Simulation summary

r2SCAN meta-GGA run on intermetallic TiCu (R3̄m, No. 166) finished: DOS within ~0.2 eV of E_F = 1.204 states/eV per atom, mean Fermi speed = 3.381 10⁵ m/s
rev-vdW-DF2 run on Ge₂InSbTe₅ (P3m1, No. 156), +3% strain along [11̄00], no Poisson relaxation (remark: doubtful) finished: DOS within ~0.2 eV of E_F = 0.240 states/eV per atom
DFT-LDA run on WSn₃Se₈ (tungsten tin selenide) (P3̄m1, No. 164) finished: DOS within ~0.4 eV of E_F = 0.320 states/eV per atom
DFT (PBE) run on GaAl2B2N5 (R3m), -1.2% uniaxial strain along [0001] finished: static dielectric constant κ = 11.3
PET-OMat-S (machine-learned potential) run on Zr₃W₂Si₃ (zirconium tungsten silicide) (P6₃/mcm, No. 193) finished: formation energy = -0.63 eV per atom
MACE-MPA-0 (machine-learned potential) run on SrMgTe₂ (strontium magnesium telluride) (P4/mmm, No. 123) finished: single-crystal elastic constant C44 = 18.49 GPa, Poisson's ratio (Voigt–Reuss–Hill average) = 0.241, polycrystalline longitudinal sound velocity = 3.859 km/s, transverse acoustic velocity v_T in polycrystalline form = 2.255 km/s, elastic Debye temperature θ_D = 232.0 K
MACE-MPA-0 (machine-learned potential) run on BaPdNiAs2 (I-4m2), +0.5% biaxial strain in the (110) plane finished: cell volume per atom = 21.7 A^3/atom
DFT (PBEsol) run on Mg₂CdZn₃O₆ (magnesium cadmium zinc oxide) (Cm, No. 8) finished: cell volume per atom = 12.5 A^3/atom
PET-OMAD-S+D3(BJ) (machine-learned potential) run on lithium nitride (P6/mmm, No. 191) finished: Voigt–Reuss–Hill shear modulus = 39.30 GPa, VRH Young's modulus = 96.76 GPa, single-crystal elastic constant C11 = 143.5 GPa, single-crystal elastic constant C12 = 23.14 GPa, single-crystal elastic constant C13 = 14.43 GPa, single-crystal elastic constant C33 = 148.9 GPa [lab value: C11 = 114 GPa (acoustic slopes of measured phonon dispersion curves), C12 = 38 GPa (acoustic slopes of measured phonon dispersion curves), C33 = 118 GPa (acoustic slopes of measured phonon dispersion curves)]
r2SCAN+SOC run on hafnium diselenide, 2D sheet, in-plane strain: +1%, biaxial finished: ionisation energy = 6.62 eV
GFN1-xTB (tight binding) run on Al₅P₂As₂Sb (R3m, No. 160) (remark: without LO-TO splitting) finished: highest-frequency Γ mode without LO–TO splitting = 422 cm⁻¹
r2SCAN meta-GGA run on BaHg₂PAs (P4mm, No. 99), using the BaSn₂PAs cell parameters finished: average nearest-neighbor distance = 2.847 Å, mean Hg-site bond distance (CN = 4) = 2.844 Å
DFT (PBE) run on MgZnW2O8 (P2), -2% biaxial strain in the (001) plane finished: cell parameter a = 4.644 Å, lattice parameter b = 5.665 Å, lattice parameter c = 5.057 Å, ρ = 7.307 g cm⁻³, average nearest-neighbor distance = 1.889 Å, smallest first-neighbour distance of magnesium = 2.062 Å
DFT (PBE) run on hexagonal close-packed lithium (remark: without LO-TO splitting) finished: highest-frequency Γ mode without LO–TO splitting = 318 cm⁻¹
PBE+D3(BJ) run on Mo₃ReS₅Se₃ (P3m1, No. 156) finished: cell volume per atom = 18.2 A^3/atom
DFT (PBEsol) run on Ga₂TeS (R3̄m, No. 166), biaxially strained by +0.5% in the (101̄0) plane finished: cell volume per atom = 21.0 A^3/atom
PET-MAD-S 1.6 (machine-learned potential) run on PtPd3Ge2Si2 (Pm), +1.12% shear strain between [100] and [010] finished: E(ε) − E(0) = 0.421 meV atom⁻¹, shear stress = 0.791 GPa
BLYP run on gallium phosphate (I4̄, No. 82) (remark: doubtful: it includes the strain energy of another functional's geometry) finished: total energy with respect to the C2221 structure = -7.78 meV atom⁻¹
DFT (PBE) run on BeDy3CrS7 (P63) finished: formation energy = -1.88 eV per atom
HSE06+D3(BJ) run on alpha-CsPbI3 (Pm-3m) finished: calculated energy gap = 2.01 eV
PBE+SOC run on L10 PdZn, +1.6% axial strain in the [001] direction finished: DOS within ~0.2 eV of E_F = 0.210 states/eV per atom, mean Fermi speed = 11.59 10⁵ m/s
DFT (PBEsol) run on TiWC (titanium tungsten carbide) (P3m1, No. 156), biaxially strained by -2% in the (101̄0) plane finished: DOS within ~0.2 eV of E_F = 0.383 states/eV per atom, mean Fermi speed = 2.388 10⁵ m/s, E(ε) − E(0) = 15.59 meV atom⁻¹, average in-plane stress (tensile positive) = -10.11 GPa
CHGNet 0.3.0 (machine-learned potential) run on Ga₃AsSb₂ (P3m1, No. 156), biaxially strained by +1% in the (0001) plane finished: cell volume per atom = 27.9 A^3/atom
DFT-LDA run on PbSiCSn (P3m1, No. 156) (remark: doubtful: it includes the strain energy of another functional's geometry) finished: formation energy = 0.49 eV per atom
DFT (PBE) run on AgCuAsS₃ (Cc, No. 9) finished: mean Cu-site bond distance (CN = 4) = 2.307 Å
MACE-MPA-0 (machine-learned potential) run on MgGeN2 (P3m1) finished: lowest zone-center optical phonon frequency (negative if imaginary) = 151.0 cm⁻¹
DFT (PBE) run on Cd₃CoSe₂S₂ (Amm2, No. 38), alternating spin-up and spin-down (100) planes finished: ρ = 5.017 g cm⁻³, average nearest-neighbor distance = 2.470 Å
DFT (PBEsol) run on Si₄Ge₃Sn (Pm, No. 6), biaxially strained by +2% in the (001) plane finished: cell volume per atom = 23.2 A^3/atom
WC run on PdCoOSe (R3m, No. 160), +1.5% axial strain in the [0001] direction finished: DOS within ~0.2 eV of E_F = 0.746 states/eV per atom, mean Fermi speed = 1.940 10⁵ m/s
DFT (PBEsol) run on 1:2 ordered perovskite barium magnesium niobate, -3.6% axial strain in the [0001] direction finished: directionally averaged hole effective mass (harmonic mean) = 1.261 m_0, E(ε) − E(0) = 14.25 meV atom⁻¹, uniaxial stress (+ tensile, − compressive) = -9.383 GPa
DFT (PBEsol) run on PbSi2 (P3m1) finished: ρ = 5.750 g cm⁻³, average nearest-neighbor distance = 2.503 Å, cell parameter a = 3.880 Å, lattice parameter c = 23.34 Å, mean Pb-site bond distance (CN = 4) = 3.026 Å
rev-vdW-DF2 run on Ge₈SSe₇ (Pm, No. 6) finished: cell parameter a = 4.392 Å, lattice parameter b = 7.728 Å, lattice parameter c = 10.98 Å, ρ = 5.195 g cm⁻³, average nearest-neighbor distance = 2.557 Å, cell angle beta (conventional cell) = 90.19 °